Computed values

We ran DFT-r2SCAN on ThO2 (Fm-3m) and found that its shear modulus of elasticity is 94 GPa and its Young's modulus is 244 GPa. When it is measured, the shear modulus is 97.2 GPa (single crystal, 298 K, Voigt-Reuss-Hill average of ultrasonic single-crystal constants) and the Young's modulus is 235 GPa (ceramic).
We ran DFT-r2SCAN on barium ditelluride (BaTe$_2$) (No. 140) and found that its atomic volume is 40 Å^3/atom.
We ran r²SCAN+U on ZrV3O9 (P21) and found that its mass per unit volume is 3.71 g/cm³ and its E$_{compound}$ − E$_{competing}$ phases is 32 meV atom⁻¹.
When a (120) slab of TaVNi (No. 38) (spin-paired calculation) is calculated with DFT-r2SCAN, the surface energy per unit area is 2.9 J/m^2.
When NaLiS (No. 129) is calculated with DFT-r2SCAN, the bulk modulus is 38 GPa.
We ran DFT-r2SCAN on a (001) slab of ThNi$_2$ (No. 65) (spin-paired calculation) and found that its surface energy per unit area is 1.6 J/m^2.
We ran r²SCAN+rVV10 on CaLaCrVO$_6$ (No. 7) and found that its shear modulus of elasticity is 99 GPa and its Young's modulus is 254 GPa.
We ran DFT-r2SCAN on Ti$_3$MoRh (No. 107) and found that its gravimetric H$_2$ uptake in the first step is 0.38 %.
We ran r²SCAN+D4 on the (11-21) surface of CS2O3F2 (P3121) and found that its surface energy per unit area is 0.1 J/m^2.
When Fe2TeO6 (Pbcn) is calculated with r²SCAN+U, the shear modulus of elasticity is 95.9 GPa and the Young's modulus is 248 GPa.
We ran r²SCAN+DMFT at 600 K with U = 8.1 eV on calcite-type vanadium borate (No. 167) (u: 8.1, double counting: following, bands: r2scan, kelvin: 600) and found that its magnetic-ion contribution to the states at the poorer edge of the DMFT gap (0 if there is no gap or a wide band sets it) is 90 %.
We ran DFT-r2SCAN on a (015) slab of Nb$_6$Sn$_5$ (No. 71) (remark: perhaps lowered by a distortion) and found that its surface energy per unit area is 1.6 J/m^2.